| formula | space group | system | method | remark | result | experiment |
|---|---|---|---|---|---|---|
| Hf2NbSi4Zr | Pmmm | - | PBE | - | D(E) averaged from about 0.2 eV below to about 0.2 eV above EF 0.493 states/eV per atom | - |
| B6Mn8Y3 | Fmmm | - | PBE | - | maximum atom-resolved spin moment 1.960 Bohr magnetons | - |
| AsCl3 | P2_12_12_1 | under uniaxial strain of -3% in the [001] direction | rev-vdW-DF2 | - | strain energy 1.413 meV per atom; uniaxial tensile stress (negative in compression) -0.519 GPa | - |
| AlB2-type B2Hf | P6/mmm | +1.6% [0001] uniaxial strain, lateral dimensions fixed | MACE-MPA-0 (machine-learned potential) | - | strain energy 3.100 meV per atom; uniaxial tensile stress (negative in compression) 6.029 GPa | - |
| KLaSe6Zr2 | P4/mmm | at p = 4.5 GPa | r2SCAN | - | calculated minimum direct energy gap 0.565 eV | - |
| BiSe4Ta | P-6m2 | - | WC | - | D(E) averaged from about 0.2 eV below to about 0.2 eV above EF 0.727 states/eV per atom | - |
| AlAsBN | P-6m2 | (0001) biaxial strain, ε = -0.5% | LDA | - | volume per atom 15 Å^3/atom | - |
| fcc Cu | - | - | MS2 | - | volume per atom 11 Å^3/atom | volume = 11.81 Å³/atom (diffraction) |
| Ge2NbTi | Cmmm | at p = 5 GPa | PBE | - | D(E) averaged from about 0.2 eV below to about 0.2 eV above EF 0.529 states/eV per atom; Fermi-surface average of vF 4.195 10⁵ m/s | - |
| BaCd2Sb2 | Cmc21 | - | PET-OMat-S (machine-learned potential) | without LO-TO splitting | maximum zone-center phonon frequency (no LO-TO splitting) 132 1/cm | - |
| VNb2CN2 | P-6m2 | on the lattice of TaNb2CN2 | LDA | - | calculated band gap Eg 0.0 eV | - |
| Ge3N8Si3 | R3 | under uniaxial strain of +1.5% in the [0001] direction | PBE | - | volume per atom 11 Å^3/atom | - |
| Bi3Sb5 | R3m | - | r2SCAN | doubtful: it includes the strain energy of another functional's geometry | E_form 0.0 eV atom⁻¹ | - |
| K2La2V3O10 | I4/mmm | - | PBE | - | volume per atom 13 Å^3/atom | - |
| CoPW | Pnma | at p = 3 GPa | PBE | - | lattice constant a 5.771 Å; unit-cell parameter b 3.742 Å; unit-cell edge length c 6.733 Å; mass density 12.50 g/cm3; average nearest-neighbor distance 2.251 Å; smallest first-neighbour distance of tungsten 2.379 Å | - |
| As2CdPb | P-4m2 | - | PBEsol | - | volume per atom 29 Å^3/atom | - |
| SiGe | P-3m1 | +4.5% biaxial strain in the (0001) plane | Tersoff (force field) | without LO-TO splitting | maximum zone-center phonon frequency (no LO-TO splitting) 443 1/cm | Si0.5Ge0.5 (diamond-type random alloy, Fd-3m): highest zone-centre phonon = 490 cm⁻¹ (film, 300 K, Raman scattering) |
| TaN | P-62m | +3% biaxial strain in the (0001) plane | rVV10 | doubtful | D(E) averaged from about 0.2 eV below to about 0.2 eV above EF 0.099 states/eV per atom | - |
| Mg2MnS3 | I-4m2 | - | PBEsol | - | net magnetization 0.0 μB/atom | - |
| Co7Pd3 | P3m1 | - | MEAM (force field) | - | volume per atom 12 Å^3/atom | - |
| CoFePd2 | Pmm2 | - | PBE | - | volume per atom 14 Å^3/atom | - |
| Cd2S2SeZn | I-4m2 | (001) biaxial strain, ε = -0.5% | Stillinger-Weber (force field) | - | min. optical phonon freq. at Γ (imag. as negative) 87.63 1/cm | - |
| SnHfO4 | Cmmm | on the lattice of SnGeO4 | rVV10 | - | calculated band gap Eg 3.0 eV | - |
| TaNb3S8 | P2/m | - | PBEsol | - | E_form -1.0 eV atom⁻¹ | - |